First-principles data

According to HSE06, ordered In0.5Ga0.5As0.5P0.5 (P-4m2) has a volume of 24.2 Å³/atom. At the rVV10 level, MoWSe4 (P-6m2) shows a volume of 21.4 Å³/atom. At the HSE06 level, TaIr2Cu (I4/mmm) (+0.8% biaxial strain in the (001) plane) shows a volume of 14.5 Å³/atom. At the mBEEF level, ZnCd2 (Fm-3m) shows a volume of 22.0 Å³/atom. According to r2SCAN+rVV10, the Mg-Y-Cu-Ni compound Mg3Y6Cu2Ni (Cmmm) (biaxial ε∥ = +0.5%, (010) plane) has a volume of 24.0 Å³/atom. At the PET-MAD-S 1.6 (machine-learned potential) level, ordered In0.25Al0.75As0.5Sb0.5 (R3m) shows a volume of 27.5 Å³/atom. At the PET-OMAD-S (machine-learned potential) level, ordered CdPbS0.5Se1.5 (P3m1) shows a volume of 31.5 Å³/atom. At the MS1 level, α-diplatinum silicide (biaxial ε∥ = +2.4%, (100) plane) shows a volume of 15.4 Å³/atom. As measured, unstrained Pt2Si (I4/mmm) has a volume of 15.49 Å³/atom (diffraction). At the HSE06 level, ordered Mg0.25Cd0.75Se0.25Te0.75 (R3m) shows a volume of 33.1 Å³/atom. According to GFN1-xTB (tight binding), silicon carbide (Cmmm) (9 GPa) has a volume of 14.2 Å³/atom. In experiments on SiC (R3m) at ambient pressure, the volume is 10.33 Å³/atom (diffraction). At the PBEsol level, rubidium yttrium sulfide (RbYS2) (P-3m1) shows a volume of 26.7 Å³/atom. As measured, RbYS2 (R-3m) has a volume of 26.95 Å³/atom (302 K, diffraction). According to vdW-DF3-opt2, In2GaAsSb2 (P-4m2) has a volume of 31.1 Å³/atom. According to AM05, the Rh-Ni-Cu-In compound RhNiCuIn (F-43m) has a volume of 13.7 Å³/atom. According to HSE12s, L12 MnPt3 (biaxial ε∥ = +2%, (111) plane) has a volume of 15.5 Å³/atom. Experiment gives unstrained MnPt3 (Pm-3m) a volume of 14.80 Å³/atom (diffraction). At the LDA level, Pb5STe4 (R3m) shows a volume of 39.1 Å³/atom. According to PET-MAD-S 1.6 (machine-learned potential), the Pd-Zn compound PdZn (C2/m) has a volume of 14.1 Å³/atom. As measured, PdZn (P4/mmm) has a volume of 14.06 Å³/atom (diffraction). According to HSE06, CrTiCN (R3m) (7.5 GPa) has a volume of 9.2 Å³/atom. According to PBEsol, barium zirconate (R-3c) has a volume of 14.6 Å³/atom. As measured, BaZrO3 (Pm-3m) has a volume of 14.73 Å³/atom (diffraction). According to r2SCAN, lead vanadium oxide (Pb2VO4) (I4/mmm) has a volume of 13.5 Å³/atom. At the HISS level, the Ta-Ti-Mo compound TaTi2Mo5 (I4/mmm) shows a volume of 15.7 Å³/atom. At the PET-OMAD-S (machine-learned potential) level, Bi2ScAlO6 (R3) (+0.75% biaxial strain in the (0001) plane) shows a volume of 12.4 Å³/atom. According to r2SCAN, tantalum nickel silicide (TaNiSi) (P-62m) has a volume of 13.3 Å³/atom. According to HSE06, Cd2GeS4 (I-4) has a volume of 24.3 Å³/atom. At the MS1 level, francium aluminum sulfide (FrAlS2) (C2/c) shows a volume of 33.5 Å³/atom. At the r2SCAN level, hafnium tantalum gallium carbide (HfTaGaC) (P-3m1) (biaxial ε∥ = -0.5%, (11-20) plane) shows a volume of 15.0 Å³/atom. According to HISS+SOC, magnesium molybdenum nitride (Mg3MoN4) (Pmn21) has a volume of 12.6 Å³/atom. At the vdW-DF2 level, ordered Cd0.2Zn0.8S0.6Se0.4 (R3m) shows a volume of 24.5 Å³/atom. According to PET-OMat-S (machine-learned potential), indium oxide (C2/m) has a volume of 13.8 Å³/atom. Measurements on In2O3 (R-3c) find a volume of 12.61 Å³/atom (diffraction). At the CAM-B3LYP level, Ga3NAs2 (P3m1) shows a volume of 18.7 Å³/atom. According to PET-OMat-S+D3(BJ) (machine-learned potential), Hg4ZnSe2Te3 (R3m) (-1% biaxial strain in the (11-20) plane) has a volume of 31.2 Å³/atom. According to MACE-MPA-0 (machine-learned potential), MoFe4 (I4/m) has a volume of 12.5 Å³/atom. At the MACE-MPA-0 (machine-learned potential) level, potassium aluminum sulfide (KAlS2) (I-4m2) shows a volume of 23.0 Å³/atom.